Computed values

compound  symmetry  system  observed  theory  remark  volume [Å³ per atom]
willemite-II Si3N4  I-43d  -1% strain applied along the [111] axis  unstrained Si3N4 (P63/m): volume 10.39 Å³/atom (200 K, diffraction)  r2SCAN meta-GGA  -  9.5
alumotantite (TaAlO4)  -  ε_biax = -1% in the (001) plane  unstrained TaAlO4 (Pbcn): volume 10.06 Å³/atom (diffraction)  PET-MAD-S 1.6 (machine-learned potential)  -  9.9
zirconium selenide ZrSe2  P21/c  -  -  rVV10  -  24.3
HfTiCN  P4/mmm  -  -  MS2  -  10.9
titanium tin sulfide TiSnS4  Imma  +1% strain applied along the [001] axis  -  DFT-LDA  -  20.4
tin silicide SnSi11  C222  ε_biax = +1.5% in the (001) plane  -  GGA-PBEsol  -  16.3
ordered Si0.125Ge0.875  P3m1  -4.5% strain applied along the [0001] axis  -  DFT-LDA  -  21.2
6H-SiC  P63mc  started as P63mc (form 2)  volume 10.36 Å³/atom (6-layer polytype, diffraction)  Tersoff (force field)  -  10.1
PbSi7C8  P3m1  -  -  PET-OMat-S (machine-learned potential)  -  11.4
ordered CdS0.5Te0.5  P3m1  -  -  Stillinger-Weber (force field)  -  29.1
Fe3P2O10  C2/m  +2% strain applied along the [100] axis  -  GGA-PBE  -  11.7
SiO2  P213  -  volume 15.29 Å³/atom (diffraction)  CHGNet 0.3.0 (machine-learned potential)  -  15.8
wurtzite CdS  P63mc  +1.2% biaxial strain in the (11-20) plane  unstrained CdS (P63mc): volume 25.12 Å³/atom (diffraction)  Stillinger-Weber (force field)  -  25.3
cubic PbCsI3  -  -  PbCsI3 (Pnma): volume 47.46 Å³/atom (295 K, diffraction)  MS2  -  50.3
manganese vanadium sulfide MnVS3  C2/m  -  -  DFT-LDA  -  17.2
CaF2-type CoSi2  -  +3% strain applied along the [110] axis  unstrained CoSi2 (Fm-3m): volume 12.87 Å³/atom (diffraction)  GGA-PBE  -  13.1
intermetallic FePtNi2  R-3m  -1% strain applied along the [0001] axis  -  EAM (force field)  -  11.9
monoclinic Li2SO4  -  -1% strain applied along the [010] axis  unstrained Li2SO4 (P21/c): volume 11.70 Å³/atom (diffraction)  SevenNet-l3i5 (machine-learned potential)  -  12.3
ordered Ge0.625Si0.375  Pmm2  -0.75% strain applied along the [100] axis  -  MACE-MPA-0 (machine-learned potential)  -  22.0
Pb2SiSe4  P21/c  -  volume 27.97 Å³/atom (diffraction)  GGA-PBE  -  31.1
Ba3ScFeO6  R-3c  -  -  PBE+U  -  15.8
B2 CoFe  Pm-3m  at 12 GPa  CoFe (Pm-3m) at ambient pressure: volume 11.66 Å³/atom (diffraction)  GGA-PBEsol  -  10.6
Co3Ni3Sn4TeS3  Cm  -  -  GGA-PBEsol  -  16.0
molybdenum chromium silicide MoCr2Si6  C222  ε_biax = +1% in the (001) plane  -  PET-OMat-S (machine-learned potential)  -  12.7
ZnHgSeTe  R3m  -  -  DFT-LDA  -  27.9
AuGaC2O6  R-3  -  -  PET-OMat-S (machine-learned potential)  -  11.4
Hg4SSeTe2  Amm2  -  -  PET-MAD-S 1.6+D3(BJ) (machine-learned potential)  -  31.0
Mn3Co3Ga2N2  Pmmm  -3% biaxial strain in the (100) plane  -  PET-OMat-S (machine-learned potential)  -  10.2
barium calcium cadmium antimonide BaCaCd4Sb4  P2/m  +4.5% strain applied along the [010] axis  -  GGA-PBE  -  32.1
lanthanum scandium aluminum oxide La2ScAlO6  C2/m  ε_biax = -1.5% in the (100) plane  -  r2SCAN meta-GGA  -  11.9
intermetallic AuCuNiSn  Pmn21  -  -  rev-vdW-DF2  -  15.2
TiO2(B)  C2/m  ε_biax = +1.5% in the (001) plane  unstrained TiO2 (P42/mnm): volume 10.41 Å³/atom (diffraction)  rigid-ion Morse (force field)  doubtful: it relaxed to a cell whose proportions differ from the given one's by over 8%  12.4